1. Cu4 O8 Pd1 (F-43m): HSE06 calculated band gap 0.00 eV
2. Pt2B (Pnnm), (010) surface, 11.2 Å film: r²SCAN calculated band gap 0.00 eV
3. Al1 As1 Ba2 Sn1 (P2_1/m): GAM calculated band gap 0.00 eV
4. Be1 Cr4 Ru8 Sn3 (Pm-3m): PBEsol+DMFT (remark: not the ground state) calculated band gap 0.00 eV
5. ordered PbSe0.5Te0.5 (P4/nmm): HSE12 calculated band gap 0.96 eV [measured: PbSe0.5Te0.5 (alloy, Fm-3m): band gap = 0.3 eV (300 K, optical gap)]
6. Nb2WMo2S10 (Cm), sheet, 2 layers: HSEsol calculated band gap 0.00 eV
7. MgMnF4 (C2/c), (001) surface, 7.3 Å film: HISS calculated band gap 6.32 eV
8. Co2 La1 Zn5 (Immm): r²SCAN calculated band gap 0.00 eV